Ca3MgPd2 (space group Immm) | r2SCAN | mean atomic volume: 25.1 Å3/atom
K3AlTe3 (space group P21/c) | r²SCAN+rVV10 | mean atomic volume: 36.9 Å3/atom
Rb<sub>3</sub>Cd<sub>4</sub>F<sub>12</sub> (space group Im-3m) | r2SCAN | mean atomic volume: 17.5 Å3/atom
Cs<sub>2</sub>SnF<sub>4</sub> (space group Cmcm) | r2SCAN | mean atomic volume: 26.0 Å3/atom
Tl<sub>3</sub>Zn<sub>2</sub>PdF<sub>9</sub> (space group P-3m1) | r2SCAN | mean atomic volume: 14.6 Å3/atom
C<sub>16</sub>H<sub>12</sub>O<sub>5</sub> (space group P-1) | r²SCAN+rVV10 | mean atomic volume: 8.8 Å3/atom
La2Rh4Ge3Si (space group P-4m2) | r2SCAN | mean atomic volume: 18.4 Å3/atom
Ba<sub>2</sub>Pt<sub>3</sub>Ga<sub>5</sub> (space group Ibam) | r2SCAN | mean atomic volume: 21.1 Å3/atom
Ba<sub>4</sub>Pd<sub>3</sub>Ag (space group Pmm2) | r2SCAN | mean atomic volume: 32.0 Å3/atom
Ti<sub>6</sub>IrIn (space group Pm-3) | r2SCAN | mean atomic volume: 16.7 Å3/atom
ordered CoGa<sub>0.8</sub>Al<sub>0.2</sub> (space group P4/mmm) | r2SCAN | mean atomic volume: 11.6 Å3/atom
TlPF<sub>6</sub> (space group R-3) | r2SCAN | mean atomic volume: 14.4 Å3/atom; vs lab value: TlPF6 (Pa-3): volume 15.64 Å³/atom (diffraction)
LiTaTe<sub>3</sub>O<sub>12</sub> (space group P1) | r2SCAN | mean atomic volume: 11.5 Å3/atom
Cu<sub>3</sub>Co<sub>9</sub>O<sub>16</sub> (space group C222) | r²SCAN+U | mean atomic volume: 9.3 Å3/atom
Fr<sub>2</sub>LiEuI<sub>6</sub> (space group Fm-3m) | r²SCAN+rVV10 | mean atomic volume: 43.1 Å3/atom
La<sub>4</sub>RhSi (space group C2/c) | r2SCAN | mean atomic volume: 29.0 Å3/atom
UHfSnS6 (space group P-31c) | r²SCAN+rVV10 | mean atomic volume: 24.3 Å3/atom
CoNi2Pt3 (space group Cmmm) | r2SCAN | mean atomic volume: 13.2 Å3/atom
Y<sub>3</sub>Pd<sub>2</sub> (space group R-3) | r2SCAN | mean atomic volume: 24.5 Å3/atom
Cm<sub>4</sub>SiS<sub>3</sub> (space group I4/mmm) | r2SCAN | mean atomic volume: 23.4 Å3/atom
Li<sub>3</sub>Mg<sub>2</sub>WO<sub>6</sub> (space group C2/m) | r²SCAN+U | mean atomic volume: 9.3 Å3/atom
CsZnCrTe<sub>3</sub> (space group P2<sub>1</sub>/m) | r²SCAN+rVV10 | mean atomic volume: 32.6 Å3/atom
tetragonal MoZnGa2 (space group I4/mmm, no. 139) | r2SCAN | mean atomic volume: 14.6 Å3/atom
C<sub>2</sub>H<sub>8</sub>N<sub>10</sub>O<sub>4</sub> (space group P2<sub>1</sub>/c) | r²SCAN+rVV10 | mean atomic volume: 8.2 Å3/atom; vs lab value: volume 8.52 Å³/atom (100 K, diffraction)
Y<sub>2</sub>AlTe (space group Cmcm) | r²SCAN+rVV10 | mean atomic volume: 27.0 Å3/atom
K<sub>2</sub>EuSiSe<sub>5</sub> (space group P2<sub>1</sub>/c) | r²SCAN+rVV10 | mean atomic volume: 27.8 Å3/atom; vs lab value: volume 28.44 Å³/atom (171 K, diffraction)
Y<sub>2</sub>InNpO<sub>8</sub> (space group Cmmm) | r2SCAN | mean atomic volume: 14.3 Å3/atom
Zr2TiPd4Sb4 (space group I-42m) | r2SCAN | mean atomic volume: 22.3 Å3/atom
Mg2MnF6 (space group P42/mnm) | r²SCAN+U | mean atomic volume: 11.6 Å3/atom
Zr3RhGa3Ge2 (space group P-62m) | r2SCAN | mean atomic volume: 17.2 Å3/atom
P-phase Cu<sub>2</sub>MoS<sub>4</sub> | r²SCAN+rVV10 | mean atomic volume: 21.2 Å3/atom
K<sub>3</sub>Tl<sub>3</sub>ZnF<sub>8</sub> (space group R-3m) | r2SCAN | mean atomic volume: 20.1 Å3/atom